Calculated properties

LaFe3Si2 in P6/mmm
functional: DFT (PBE)
volume: 15.0 Å³/atom

nickel cobalt silicide NiCo3Si8 in Cmmm, under biaxial strain of -0.8% in the (010) plane
functional: CHGNet 0.3.0 (machine-learned potential)
volume: 12.9 Å³/atom

titanium tungsten niobium carbide TiW2NbC4 in Pmm2
functional: SevenNet-l3i5 (machine-learned potential)
volume: 10.7 Å³/atom

La2Au2SnAs in P-6m2
functional: DFT (PBE)
volume: 25.6 Å³/atom

ordered Cs0.5Li0.5TaO3 in Amm2
functional: MACE-MPA-0 (machine-learned potential)
volume: 13.7 Å³/atom

ordered Hf0.4Ti0.6N in I4/mmm
functional: MACE-MPA-0 (machine-learned potential)
volume: 10.6 Å³/atom

thallium silver selenide TlAgSe in P4/mmm, at a pressure of 15 GPa
functional: PW91
volume: 23.7 Å³/atom
measured: TlAgSe (Pnma) at ambient pressure: volume = 25.11 Å³/atom (diffraction)

IrCuAl intermetallic in C2/m, at a pressure of 8 GPa
functional: DFT (r2SCAN)
volume: 12.7 Å³/atom

Co2PtNi in Cmmm
functional: MACE-MPA-0 (machine-learned potential)
volume: 12.4 Å³/atom

zirconium tin selenide ZrSnSe4 in C2/m
functional: DFT-LDA
volume: 24.2 Å³/atom

Al4Ga2N3Sb3 in P3m1, at a pressure of 0.5 GPa
functional: r2SCAN+rVV10
volume: 17.4 Å³/atom

copper gallium selenide CuGa5Se8 in P-42m
functional: PET-OMat-S+D3(BJ) (machine-learned potential)
volume: 23.4 Å³/atom

Al2NP in P3m1
functional: PBE+D3(BJ)
volume: 13.5 Å³/atom

AuO7SbV2 in C2, under biaxial strain of +1.5% in the (001) plane
functional: DFT (PBEsol)
volume: 15.1 Å³/atom

Sc2MgTl intermetallic in Fm-3m
functional: DFT (PBE)
volume: 22.8 Å³/atom

bcc K
functional: PET-MAD-S 1.6 (machine-learned potential)
volume: 75.4 Å³/atom
measured: volume = 75.62 Å³/atom (diffraction)

hcp Ru in P63/mmc, +3% biaxial strain in the (10-10) plane
functional: DFT (r2SCAN)
volume: 14.1 Å³/atom
measured: unstrained Ru (P63/mmc): volume = 13.55 Å³/atom (diffraction)

ordered Mg0.25Zn0.75O in Amm2, uniaxial strain ∥ [010]: -1%
functional: DFT (PBE)
volume: 12.8 Å³/atom

Hf2GeSiO8 in Pmmm
functional: DFT (PBE)
volume: 11.0 Å³/atom

Li2VNbO6 in R-3
functional: PBE+U
volume: 10.2 Å³/atom

CdI2-type HfS2, under biaxial strain of +2.4% in the (0001) plane
functional: PET-MAD-S 1.6+D3(BJ) (machine-learned potential)
volume: 23.1 Å³/atom

ordered InTe0.5S0.5 in Ima2
functional: PET-OMat-S (machine-learned potential)
volume: 30.7 Å³/atom

wurtzite InN in P63mc
functional: DFT (PBE)
volume: 16.1 Å³/atom
measured: volume = 15.39 Å³/atom (diffraction)

FeLaO6Sb2 in R3, at a pressure of 7.5 GPa
functional: CHGNet 0.3.0 (machine-learned potential)
volume: 13.5 Å³/atom

niobium nitride Nb5N6 in P6_3/mcm
functional: PET-OMat-S (machine-learned potential)
volume: 11.4 Å³/atom
measured: volume = 11.02 Å³/atom (diffraction)

Mo3ReS8 in Pmm2, +1% biaxial strain in the (010) plane
functional: GFN1-xTB (tight binding)
remark: doubtful: it relaxed to a cell whose proportions differ from the given one's by over 8%
volume: 18.0 Å³/atom

B2 AuZn
functional: DFT (PBE)
volume: 16.2 Å³/atom
measured: volume = 16.23 Å³/atom (diffraction)

ordered Mg0.2Zn0.8O in P3m1
functional: PET-OMat-S (machine-learned potential)
volume: 12.4 Å³/atom

ordered Ge0.4Si0.6 in C2/m, under biaxial strain of -1% in the (001) plane
functional: GFN1-xTB (tight binding)
volume: 22.6 Å³/atom

CoNiAl2 intermetallic in Pm
functional: PET-OMat-S (machine-learned potential)
volume: 12.4 Å³/atom

L1₁-ordered CuPt
functional: CHGNet 0.3.0 (machine-learned potential)
volume: 14.0 Å³/atom

AgAl intermetallic in Cmmm, at a pressure of 2.5 GPa
functional: PET-OMAD-S (machine-learned potential)
volume: 16.0 Å³/atom
measured: AgAl (R-3m) at ambient pressure: volume = 17.18 Å³/atom (diffraction)